Computed values

compound  symmetry  case  method  remark  result  experiment
Ta4Nb2Mo3W3  R-3m  superlattice with a 1 + 1 repeat  MVS  -  average DOS within approximately ±0.4 eV of the Fermi level 0.571 states/eV per atom  -
TiSnSe2S2  P2/m  2 + 2 superlattice  r2SCAN+D3(BJ)  -  mean atomic volume 22.8 Å³ per atom  -
NaLaNiCuAs2  P3m1  superlattice with a 1 + 1 repeat  OFR2  -  average DOS within approximately ±0.4 eV of the Fermi level 0.548 states/eV per atom  -
ordered NaCuBr0.5Cl0.5I  P3m1  superlattice with a 1 + 1 repeat  r2SCAN+D4  doubtful: it includes the strain energy of another functional's geometry  E_form -1.09 eV atom⁻¹  -
Li2PbPH  Cmcm  -  r²SCAN  -  E_form -0.30 eV atom⁻¹  -
BaSrAu2As2  P-3m1  1 + 1 superlattice  GGA-PBEsol  -  calculated VBM–CBM gap 0.00 eV  -
SrPb2  P-3m1  -  LDA  -  mean atomic volume 32.6 Å³ per atom  -
Sr4CdInSi2  Pmm2  superlattice with a 2 + 2 repeat  GGA-PBEsol  -  average DOS within approximately ±0.4 eV of the Fermi level 0.608 states/eV per atom  -
ordered Sr1.5Ca0.5AgSb  P-4m2  -  MACE-MPA-0 (machine-learned potential)  -  B0 30 GPa  -
Nb2V2CrMoAl2  Pmn21  superlattice with a 2 + 2 repeat  SevenNet-0 (machine-learned potential)  -  arithmetic mean of the Voigt and Reuss shear moduli 63.69 GPa; E_VRH 172.0 GPa; isotropic Poisson ratio (VRH) 0.350; isotropic aggregate VP 6.427 km s⁻¹; aggregate shear-wave velocity VS 3.087 km s⁻¹; Debye temperature from elastic constants 417.1 K  -
ZnSnO3  -  two-dimensional structure, bilayer, one layer rotated by 180°, O over deeper-lying O  BEEF-vdW  doubtful  WF 5.70 eV  -
Mg4CoCu3  P4/mmm  -  LDA  -  E_form 0.01 eV atom⁻¹  -
MnFeW2P4  P-6m2  superlattice with a 2 + 2 repeat  r²SCAN  -  average DOS within approximately ±0.4 eV of the Fermi level 0.447 states/eV per atom; spin polarization ratio near the Fermi energy -37.49 %; largest on-site spin moment 2.589 Bohr magnetons  -
B1 MnO  -  -  HSE  not the ground state  largest on-site spin moment 4.584 Bohr magnetons  ordered moment 4.55 μB (rhombohedrally distorted rocksalt, antiferromagnetic, for Mn, 7.7 K, neutron powder diffraction)
Cd2Mg4S2Te3Se  Cm  -  GGA-PBEsol  -  conduction-band effective mass 0.14 m₀  -
CoAlSi  P4/nmm  -  PET-OMat-S (machine-learned potential)  -  C44 70.80 GPa; highest Γ-point phonon frequency of the simulation cell 433.7 cm^-1; isotropic Poisson ratio (VRH) 0.273; isotropic aggregate VP 7.240 km s⁻¹; aggregate shear-wave velocity VS 4.049 km s⁻¹; Debye temperature from elastic constants 565.0 K  -